| Formula | Space group | Functional | Result | observed |
|---|---|---|---|---|
| Zr4IrPd | P4/mcc | r2SCAN | magnitude of the Pd quadrupole coupling constant 78.4 MHz; highest NQR transition frequency for Pd 23.5 MHz | - |
| CaV5O7 | P2_1/c, no. 14 | HSE06 | calculated minimum direct band gap 0.96 eV | - |
| Ce3(BO3)2Cl3 | P6_3/m, no. 176 | r2SCAN+U | μ_0M_s 0.16 T | - |
| Y2AgGa3 | P3m1, no. 156 | r2SCAN | L* 81; CIELAB a* -1; CIELAB yellow-blue coordinate b* 6; CIELAB chroma C* 6 | - |
| C8H7CoN3O2S2 | P-1, no. 2 | r2SCAN+rVV10 | net magnetization 0.00 μB per atom | - |
| MnSeF | P3m1, no. 156 | r2SCAN+rVV10 | E_form -1.57 eV/atom | - |
| Cs4FeO3 | P-1, no. 2 | r2SCAN+U+rVV10 shifted to the HSE06 gap | refractive index in the long-wavelength limit 1.93; optical dielectric constant 3.71; optical constant n at 589 nm 2.02; Δn (long-wavelength limit) 0.039; birefringence (λ = 589 nm) 0.058; direct absorption onset at α = 1 μm⁻¹ 2.71 eV | - |
| LaEuPd4Si4 | P4/mmm, no. 123 | r2SCAN | La 5d partial density of states at the Fermi level per eV per La atom 0.74; La 4f partial density of states at the Fermi level per eV per La atom 0.061; Eu 5d partial density of states at the Fermi level per eV per Eu atom 0.70; Eu 4f partial density of states at the Fermi level per eV per Eu atom 1.16; Pd 4d partial density of states at the Fermi level per eV per Pd atom 0.36; Si 3p partial density of states at the Fermi level per eV per Si atom 0.44 | - |
| La3Pt4Al4 | Immm, no. 71 | r2SCAN | bulk modulus B 111 GPa | - |
| Ti4VN | Cmc2_1, no. 36 | r2SCAN | N(EF) 0.73 per eV per atom | - |
| SrNiAs | P-6m2, no. 187 | r2SCAN | N(EF) 0.62 per eV per atom | - |
| Sr2Cu5Zn4 | Fmmm, no. 69 | r2SCAN | spectral reflectance R(λ) at 450 nm 58 %; spectral reflectance R(λ) at 550 nm 72 %; spectral reflectance R(λ) at 633 nm 75 %; spectral reflectance R(λ) at 650 nm 74 % | - |
| TlClO4 | Pnma, no. 62 | r2SCAN | cell volume per atom 16.7 Å3/atom | volume = 17.02 Å³/atom (diffraction) |
| Sr2FeNpO6 | P2_1/c, no. 14 | r2SCAN+U | C44 57.6 GPa; C55 49.6 GPa; C66 44.8 GPa; C15 12.3 GPa; C25 0.7 GPa; C35 5.5 GPa | - |
| YAu2Sn2 | P2_1/m, no. 11 | r2SCAN | Vzz at the Y nucleus 4.48 ×10²¹ V/m²; ηQ(Y) 0.52 | - |
| ordered PtGe0.5Si0.5 | Pmc2_1, no. 26 | r2SCAN | nearest-neighbour Pt–Si distance 2.39 Å; nearest-neighbour Pt–Ge distance 2.49 Å | - |
| Zr5Mn4Al | Pmmm, no. 47 | r2SCAN | worst-axis ρ0λ 34.7 ×10⁻¹⁶ Ω m² | - |
| MgSc5S6 | C2/m, no. 12 | r2SCAN | L* 80; CIELAB a* -4; CIELAB yellow-blue coordinate b* 66; CIELAB chroma C* 66 | - |
| Y4PdAg3 | P4/mmm | r2SCAN | number of 4d electrons per yttrium atom in filled states 2.1; EF-referenced center of mass of the occupied Y 4d partial DOS -1.97 eV; number of 4d electrons per palladium atom in filled states 9.3; EF-referenced center of mass of the occupied Pd 4d partial DOS -3.30 eV; number of 4d electrons per silver atom in filled states 9.7; EF-referenced center of mass of the occupied Ag 4d partial DOS -5.24 eV | - |
| SrMgPd2In4 | Amm2 | r2SCAN | volume-normalised absorption cross-section of a small spherical particle in water over 400–700 nm 18 μm²/μm³; volume-normalised absorption cross-section of a small spherical particle in water over 700–1350 nm 4.5 μm²/μm³ | - |
| LaNiCuGa2 | P4/nmm, no. 129 | r2SCAN | dip position in the reflection spectrum 490 nm; reflectance at the dip 46 % | - |
| Hf2Al6Si | C2/m, no. 12 | r2SCAN | worst-axis ρ0λ 20.1 ×10⁻¹⁶ Ω m² | - |
| CePd2Al | Pnma, no. 62 | r2SCAN | number of 3p electrons per aluminum atom in filled states 2.1; EF-referenced center of mass of the occupied Al 3p partial DOS -2.68 eV | - |
| K2Zr(PO4)2 | P-3, no. 147 | r2SCAN | number of 3p electrons per potassium atom in filled states 6.0; VBM-referenced center of mass of the occupied K 3p partial DOS -11.14 eV; number of 4d electrons per zirconium atom in filled states 1.7; VBM-referenced center of mass of the occupied Zr 4d partial DOS -3.79 eV; number of 3p electrons per phosphorus atom in filled states 1.0; VBM-referenced center of mass of the occupied P 3p partial DOS -4.62 eV | - |
| CuSnF6 | C2/c, no. 15 | r2SCAN | μ_0M_s 0.11 T | - |
| Ge2Br3F | C2/m, no. 12 | r2SCAN+rVV10 | average electron effective mass 0.61 m_e | - |
| SrRh2Cu | R3m, no. 160 | r2SCAN | spectral reflectance R(λ) at 450 nm 55 %; spectral reflectance R(λ) at 550 nm 53 %; spectral reflectance R(λ) at 633 nm 50 %; spectral reflectance R(λ) at 650 nm 49 % | - |
| CaZn(AsO4)(OH) | P2_12_12_1, no. 19 | r2SCAN | cell volume per atom 11.1 Å3/atom | volume = 11.19 Å³/atom (diffraction) |
| Cs3AgMg2Cl8 | P-3m1, no. 164 | r2SCAN+rVV10 shifted to the HSE06 gap | ordinary refractive index at 589 nm 1.65; c-axis refractive index at 589 nm 1.68 | - |
| BaRhSiN | P4/nmm, no. 129 | r2SCAN | number of 2p electrons per nitrogen atom in filled states 4.5; EF-referenced center of mass of the occupied N 2p partial DOS -2.64 eV | - |
| SrCu2In2 | C2/m | r2SCAN | hyperbolic window width 0.00 eV; mean ε2 over 800–2500 nm (interband only, no Drude term) 27 | - |
| RbRa4F10 | I4/mmm, no. 139 | r2SCAN | Fermi-level density of states g(EF) in the presence of SOC 0.65 per eV per atom | - |